Formula & Space group & System & Functional & Remark & Result & experiment \\
\hline
C$_{18}$H$_{12}$Br$_{4}$ & P-1 & +2.4% biaxial strain parallel to (001) & HSE06+D3 & - & a-axis lattice constant 7.508 Å; unit-cell parameter b 7.717 Å; cell parameter along the c axis 8.954 Å; mass density 1.960 g/cm3; mean distance to the closest neighbouring atom 1.233 Å; minimum first-shell distance around H 1.081 Å & - \\
Ruddlesden-Popper Sr2TiO4 & I4/mmm & +0.5% biaxial strain in the (001) plane & PBEsol & - & a-axis lattice constant 3.895 Å; cell parameter along the c axis 12.48 Å; mass density 5.035 g/cm3; mean distance to the closest neighbouring atom 2.101 Å; minimum first-shell distance around Ti 1.948 Å; distance from titanium to the furthest atom in its first coordination sphere 1.978 Å & unstrained Sr2TiO4 (I4/mmm): density = 4.7 g/cm³; unstrained Sr2TiO4 (K2MgF4 type, I4/mmm): a = 3.884, c = 12.6 Å \\
CaSn2Zn3O6 & P4mm & - & HSE06+D3(BJ) & doubtful: it includes the strain energy of another functional's geometry & formation energy -1.44 eV/atom & - \\
silver indium ditelluride (AgInTe$_{2}$) & Amm2 & - & r2SCAN & - & volume 34.3 A^3/atom & AgInTe2 (I-42d): volume = 33.02 Å³/atom (diffraction) \\
SnGeSe4 & P-42c & - & r2SCAN & - & volume 29.5 A^3/atom & - \\
Ca$_{4}$SbBr$_{5}$ & C2/m & - & PBEsol+D3(BJ) & - & average electron effective mass 0.51 m0 & - \\
8H-carborundum & - & +5.4% [11-20]/[1-100] shear strain & evGW0@r2SCAN & - & theoretical band gap 2.14 eV & unstrained SiC (8H, P63mc): band gap = 2.86 eV (indirect, exciton gap) \\
uranium diarsenide (UAs$_{2}$) & Pnma & +3.6% biaxial strain parallel to (100), zero out-of-plane strain & HSE06 & - & net spin moment 0.67 μB per atom & - \\
LiSr$_{4}$TaNb$_{2}$O$_{12}$ & I4/mmm & - & PBEsol & - & volume 12.8 A^3/atom & - \\
LaSn$_{2}$TaO$_{6}$ & R-3 & - & r2SCAN & - & average electron effective mass 0.50 m0 & - \\
La$_{2}$SnO & P4/nmm & - & PBEsol & - & a-axis lattice constant 4.711 Å; cell parameter along the c axis 9.234 Å; mass density 6.686 g/cm3; mean distance to the closest neighbouring atom 2.634 Å & - \\
FeCo$_{3}$Ni$_{4}$ & Immm & - & PET-OMat-S (machine-learned potential) & - & compression modulus 180 GPa & - \\
LaHI2 & P63/mmc & - & PET-OMat-S+D3(BJ) (machine-learned potential) & - & elastic stiffness constant C$_{44}$ 9.52 GPa; VRH Poisson's ratio 0.235 & - \\
gray arsenic & R-3m & [1-100] axis strained uniaxially by -2% & vdW-DF3-opt2 & - & lowest zone-centre optic mode frequency (negative when imaginary) 172.3 1/cm & - \\
germanous oxide (GeO) & Pmma & - & rev-vdW-DF2 & - & theoretical band gap 0.00 eV & - \\
RuPt$_{4}$NiAl$_{4}$ & Amm2 & - & PET-OMat-S (machine-learned potential) & - & lowest zone-centre optic mode frequency (negative when imaginary) 48.97 1/cm & - \\
Zr$_{4}$PtGa & I422 & - & r2SCAN & - & formation energy -0.67 eV/atom & - \\
Hf$_{4}$CoP & P4/mcc & [001] axis strained uniaxially by -1.5% & CHGNet 0.3.0 (machine-learned potential) & - & volume 18.1 A^3/atom & - \\
AgZnSeH & R-3m & - & PET-OMAD-S (machine-learned potential) & - & elastic stiffness constant C$_{11}$ -145.1 GPa; elastic stiffness constant C$_{12}$ 276.1 GPa; elastic stiffness constant C$_{13}$ 47.86 GPa; elastic stiffness constant C$_{33}$ 64.17 GPa; elastic stiffness constant C$_{44}$ -1.00 GPa & - \\
ZrCo$_{2}$Sb & P6$_{3}$/mmc & - & HSE12 & - & volume 15.1 A^3/atom & - \\
Cu2SO3 & P21/c & - & PBEsol & - & strong optical absorption onset E$_{onset}$ at 10 μm⁻¹ 2.230 eV; reflectance at 589 nm 24.23 %; 589 nm refractive index 2.889; extinction coefficient at 589 nm 0.358; 193 nm refractive index 1.863; extinction coefficient at 193 nm 0.858 & - \\
C$_{2}$H$_{6}$Br$_{5}$SeTa & Cmc2$_{1}$ & - & SCAN+rVV10 & - & volume 19.5 A^3/atom & - \\
In$_{3}$AsSb$_{2}$ & Cm & - & mBEEF & doubtful: it includes the strain energy of another functional's geometry & formation energy 0.01 eV/atom & - \\
MgGeTe$_{2}$ & P4/mmm & - & PBEsol & - & volume 25.7 A^3/atom & - \\
CuS$_{2}$C$_{2}$O$_{6}$F$_{6}$ & P-1 & - & r2SCAN & doubtful: it includes the strain energy of another functional's geometry & formation energy -1.44 eV/atom & - \\
ZrIrSi & Pnma & - & TM & doubtful: it includes the strain energy of another functional's geometry & relative energy vs. the P-62m polymorph -35.49 meV atom⁻¹ & - \\
Zn$_{2}$InSb$_{2}$ & I4/mmm & +2.4% biaxial strain parallel to (110), zero out-of-plane strain & vdW-DF3-opt1 & - & near-Fermi-level density of states (DOS, window half-width ≈ 0.2 eV) 0.332 states/eV per atom; E$_{strain}$ 3.347 meV atom⁻¹; average in-plane stress (tensile positive) 1.491 GPa & - \\
BaAgCuBi$_{2}$ & P4/nmm & lattice fixed to that of BaAgCuSb$_{2}$ & r2SCAN & - & theoretical band gap 0.00 eV & - \\
Lu6P3As2Bi & C2/m & - & BEEF-vdW & - & theoretical band gap 0.00 eV & - \\
Cd$_{3}$HgTe$_{4}$ & Fmm2 & [110] axis strained uniaxially by -0.75% & PBEsol & doubtful: it relaxed to a cell whose proportions differ from the given one's by over 8% & volume 34.2 A^3/atom & - \\
V2Sn & Cmcm & on the lattice of V2Al & PBEsol & - & near-Fermi-level density of states (DOS, window half-width ≈ 0.2 eV) 0.624 states/eV per atom & - \\
Sc$_{2}$RhCoGa$_{4}$ & Amm2 & - & SG4 & - & volume 15.7 A^3/atom & - \\